At the HSE03 level, tetragonal Fe₂PbS₄ (I4/m) shows an average volume per atom of 23.9 A^3/atom.
In experiments on ZnLa (Pm-3m), the volume is 26.37 Å³/atom (diffraction). According to DFT (PBEsol), cubic ZnLa (Pm3̄m) has an average volume per atom of 25.1 A^3/atom.
According to PET-OMat-S (machine-learned potential), tetragonal In₈NP₇ (P4̄m2) has an average volume per atom of 24.9 A^3/atom.
According to HSE06 hybrid DFT, trigonal Ga₂Ir₂YMg (P3̄m1) has an average volume per atom of 17.5 A^3/atom.
As measured, unstrained CdSe (P63mc) has a volume of 28.05 Å³/atom (diffraction). At the bond-order (force field) level, zinc-blende CdSe (F4̄3m) (-1.5% [110] uniaxial strain) shows an average volume per atom of 27.5 A^3/atom.
According to r2SCANh+SOC, trigonal Ga₅InPAs₅ (P3m1) has an average volume per atom of 23.1 A^3/atom.
According to PET-OMat-S+D3(BJ) (machine-learned potential), orthorhombic ScSbO₄ (Cmmm) (+0.8% [010] uniaxial strain) has an average volume per atom of 12.1 A^3/atom.
As measured, CuPd (Pm-3m) has a volume of 13.34 Å³/atom (diffraction). At the rMS-RPBEl level, B2 CuPd shows an average volume per atom of 13.2 A^3/atom.
In experiments on Mg2GeO4 (Fd-3m), the volume is 10.01 Å³/atom (diffraction). At the DFT (PBEsol) level, cubic Mg₂GeO₄ (Fd3̄m) shows an average volume per atom of 10.1 A^3/atom.
According to DFT (PBEsol), YRu2GeSi (I4mm) has an average volume per atom of 16.8 A^3/atom.
According to DFT-LDA, orthorhombic AlGaScN₃ (Imm2) (at 7.5 GPa) has an average volume per atom of 9.2 A^3/atom.
At the BEEF-vdW level, cubic ordered Ba₀.₇₅Sr₀.₂₅ (Pm3̄m) shows an average volume per atom of 62.0 A^3/atom.
According to r2SCAN meta-GGA, Ag3VTe4 (P-43m) (-2% biaxial strain in the (110) plane) has an average volume per atom of 32.2 A^3/atom.
According to DFT-LDA, triclinic BiLi₂RbBr₃Cl₃ (P1) (under biaxial strain of -0.5% in the (100) plane) has an average volume per atom of 29.3 A^3/atom.
At the HSE06 hybrid DFT level, orthorhombic ordered Ga₀.₅Al₀.₅BP₂ (Amm2) (under biaxial strain of -1% in the (001) plane) shows an average volume per atom of 15.5 A^3/atom.
Measurements on unstrained SnCa2O4 (Pbam) find a volume of 13.02 Å³/atom (diffraction). At the DFT (PBEsol) level, orthorhombic SnCa₂O₄ (Pbam) (under biaxial strain of +3% in the (001) plane) shows an average volume per atom of 13.5 A^3/atom.